Computed values

With MACE-MPA-0 (machine-learned potential), we obtain for Be$_3$CdSe$_2$Te$_2$ (Fmm2) an E$_{form}$ of -0.50 eV per atom.
With MS-B86bl, we obtain for RbKO (P4$_2$/mmc) an E$_{form}$ of -0.83 eV per atom.
With r2SCAN, we obtain for calcium metavanadate (CaV$_2$O$_6$) (C2/m) ([001] axis strained uniaxially by +0.5%) a softest optical mode frequency at q = 0 (negative if unstable) of 112.5 cm-1, an average high-frequency dielectric constant of 3.740 and a mean long-wavelength refractive index of 1.934.
Calculations on MgCd3SSe3 (R3m) with PBEsol yield an elastic stiffness coefficient c$_{13}$ of 37.25 GPa, an elastic stiffness coefficient c$_{33}$ of 83.28 GPa, an elastic stiffness coefficient c$_{44}$ of 13.43 GPa, an isotropic Poisson ratio (VRH) of 0.364, a polycrystalline longitudinal elastic wave velocity v$_l$ of 3.880 km/s and a v$_t$ (polycrystal) of 1.791 km/s.
With DD-RSH-CAM, we obtain for Ca$_7$MgSeSTe$_6$ (Pm) a calculated bandgap energy of 3.84 eV.
With r²SCAN+D3(BJ), we obtain for ordered Nb$_{0.5}$Ta$_{0.5}$ (Cmmm) (using the NbMo cell parameters) a DOS near E$_F$ (about ±0.2 eV) of 1.229 states/eV per atom, a mean magnitude of the group velocity on the Fermi surface of 6.004 10⁵ m/s, an isotropically averaged Drude plasma energy of 9.550 eV and a bulk resistivity × MFP, directional mean of 3.955 10⁻¹⁶ Ω m².
Calculations on Ca2Rh3Ni (R-3m) (-1% uniaxial strain along [1-100]) with PET-OMat-S (machine-learned potential) yield an atomic volume of 17.3 Å3/atom.
Calculations on WFe$_2$Ni (P4/mmm) (pressurized to 2.5 GPa) with SOGGA (remark: without LO-TO splitting) yield an ω$_{max}$(Γ) of 280 cm-1.
With HSE06, we obtain for Hf$_2$PtNiGe$_2$ (R3m) (remark: without LO-TO splitting) an ω$_{max}$(Γ) of 244 cm-1.
With WC, we obtain for V$_3$Se (Pm$\bar{3}$n) an atomic volume of 13.1 Å3/atom.
With DD-PBE0, we obtain for CuScS$_2$ (I$\bar{4}$2d) a calculated bandgap energy of 2.03 eV. When CuScS2 (P3m1) is measured, the band gap is 2.05 eV (powder, diffuse reflection spectroscopy).
Calculations on vanadium(IV) sulfide (VS$_2$) (R3m) with r²SCAN+D3(BJ) yield a volumetric mass density of 3.668 g/cm^3, an average nearest-neighbor distance ⟨d$_{NN}$⟩ of 2.351 angstrom, an a-axis lattice constant of 3.169 angstrom, a c of 17.96 angstrom and a S-site bond length averaged over the 3 nearest neighbours of 2.352 angstrom.
Calculations on ZnHfN$_2$ (P3m1) with GW (G0W0 from r²SCAN) yield a calculated bandgap energy of 3.29 eV.
With MACE-MPA-0 (machine-learned potential), we obtain for Ba$_2$Ni$_3$S$_5$ (Cmmm) an atomic volume of 23.1 Å3/atom.
Calculations on LaAuCdSb$_2$ (P3m1) with r2SCAN (remark: doubtful: the gap is so narrow that the bands may be inverted) yield a hole effective mass m$_h$* harmonically averaged over directions of 0.059 m_e.
Calculations on Ti$_2$Mo (P4/mmm) with HSE06 yield an E$_{form}$ of 0.05 eV per atom.